Within r2SCAN, HfTaB4 (P6/mmm, hexagonal) is found to have a bulk modulus of 286 GPa.
Within r²SCAN+rVV10, ThSnSe3 (Cmcm) is found to have a bulk modulus of 65 GPa.
Within PBEsol, Li2B3C3 (P63/mcm) is found to have a bulk modulus of 135 GPa.
Zn5O4F2 (Cm, monoclinic) was studied in r2SCAN, where its bulk modulus equals 69 GPa.
RaBe13 (Fm-3c, cubic) was studied in r2SCAN, where its bulk modulus equals 83 GPa.
Ti2CBi (R-3m, rhombohedral) was studied in r²SCAN+rVV10, where its bulk modulus equals 122 GPa.
Within r²SCAN+rVV10, Al3IrS6 (Cc) is found to have a bulk modulus of 62 GPa.
NaPb2BiSe2S2 (R-3m, rhombohedral) was studied in r²SCAN+rVV10, where its bulk modulus equals 44 GPa.
Within r²SCAN+rVV10, CsNi8Cu12Te4 (P4/mmm) is found to have a bulk modulus of 48 GPa.
Gd2IrTe (Cmcm) was studied in r²SCAN+rVV10, where its bulk modulus equals 72 GPa.
beryllium aluminate (BeAl2O4) (Pnma, orthorhombic) was studied in r2SCAN, where its bulk modulus equals 236 GPa. Experiment gives it a bulk modulus of 240 GPa (single crystal, aggregate average of measured single-crystal elastic constants).
Hf7AsO16 (P1, triclinic) was studied in r2SCAN, where its bulk modulus equals 170 GPa.
Sn3Ta5O15 (Pc, monoclinic) was studied in r2SCAN, where its bulk modulus equals 141 GPa.
Within r2SCAN, CrV2O5 (Cmcm, orthorhombic) is found to have a bulk modulus of 202 GPa.
Within r2SCAN, ScHf6TiN10 (C2/m, monoclinic) is found to have a bulk modulus of 246 GPa.
PdSiTe (P213) was studied in r2SCAN, where its bulk modulus equals 106 GPa.